First-principles data

formula; symmetry; system; theory; remark; result; experimental value
Cu2GaY2; Cmmm; -; r²SCAN; -; density of states within about 0.2 eV of the Fermi energy 0.590 states/eV per atom; -
Cd2Zn4SeTe5; P3m1; -; vdW-DF-C09; -; V/N 29.7 Å^3/atom; -
CdGeO3; R-3c; -; r²SCAN+D3(BJ); -; orientationally averaged effective hole mass (harmonic average) 1.933 mₑ; -
Ni; -; [111] axis strained uniaxially by -1.5%; GGA-PBEsol; -; magnetization M 0.59 μB/atom; unstrained Ni (fcc, Fm-3m): saturation moment per atom 0.61 μB (298 K)
S3Se5Sn4; Pm; -; PET-MAD-S 1.6+D3(BJ) (machine-learned potential); -; incompressibility 36 GPa; -
FePd8; I4/mmm; spins alternating (110) planes; GGA-PBEsol; -; "density of states within about 0.4 eV of the Fermi energy 1.161 states/eV per atom; largest atomic spin magnetic moment 3.290 μB; total energy with respect to the ferromagnetically initialised solution 61.48 meV per Fe atom"; -
CoPtNi2Si4; Pmm2; -; PET-OMat-S (machine-learned potential); -; wavenumber of the lowest-lying optical phonon at the Brillouin zone centre (negative if imaginary) 96.29 1/cm; -
Ru5Pt2Ni; R-3m; -; GGA-PBEsol; -; "density of states within about 0.2 eV of the Fermi energy 1.559 states/eV per atom; DOS spin polarization near E_F 4.48 %; largest atomic spin magnetic moment 0.421 μB"; -
AgS4Zn2; Fd-3m; -; HSE06; -; density of states within about 0.4 eV of the Fermi energy 0.710 states/eV per atom; -
wurtzite CdTe; -; under biaxial strain of +0.8% in the (10-10) plane; B3LYP; -; calculated E_gap 1.59 eV; CdTe (P63mc): band gap 1.47 eV (film, UV-Vis absorption)
AlFe2GaH12K2; C2; -; r²SCAN; -; calculated E_gap 1.71 eV; -
FeNi5; P4/mmm; -; GGA-PBEsol; -; V/N 10.5 Å^3/atom; -
BiKN2; Fd-3m; -; r²SCAN; -; density of states within about 0.2 eV of the Fermi energy 0.754 states/eV per atom; -
bct Sn; I4/mmm; -; GGA-PBEsol; -; "single-crystal elastic constant C13 51.25 GPa; single-crystal elastic constant C33 81.60 GPa; single-crystal elastic constant C44 14.46 GPa; VRH Poisson's ratio 0.381; v_L (polycrystal) 3.138 km s⁻¹; polycrystalline transverse sound velocity 1.377 km s⁻¹"; "Sn (I41/amd): longitudinal speed of sound 3.32 km/s (298 K), transverse speed of sound 1.67 km/s (polycrystal, 295 K); Sn (tetragonal, I41/amd): Poisson's ratio 0.33 (298 K)"
PdCo2Sn4; C2/m; +0.8% biaxial strain in the (100) plane; HISS; -; "density of states within about 0.2 eV of the Fermi energy 0.339 states/eV per atom; ΔE vs. the undeformed cell 1.565 meV/atom; average in-plane stress (σ_xx + σ_yy)/2 (tensile > 0) 1.772 GPa"; -
Ga5Sn3; P4/mmm; -; r²SCAN; doubtful: the k-mesh, or the interpolation on it, may be too coarse; "a 3.299 angstrom; cell length c 15.79 angstrom"; -